Computed values

PBEsol gives the (010) surface of Ca3Mg2In3 [Immm] (4.9 Å film) a surface formation energy of 0.6 J/m2.
LC-ωPBE predicts that a phosphorus substitutional on oxygen (site 2 of 3) in ordered Cd0.75Zn0.25O [#31] (substituted fraction x = 1/16) has a calculated largest eigenvalue gap in the neighborhood of the Fermi level of 5.789 eV, a calculated E_LUMO − E_HOMO of 5.789 eV, a total spin moment ms of the cell of 1 Bohr magnetons and a highest spin moment of any atom of 0.407 Bohr magnetons. When undoped Cd0.75Zn0.25O (alloy, Fm-3m) is measured, the optical gap is 2.8 eV.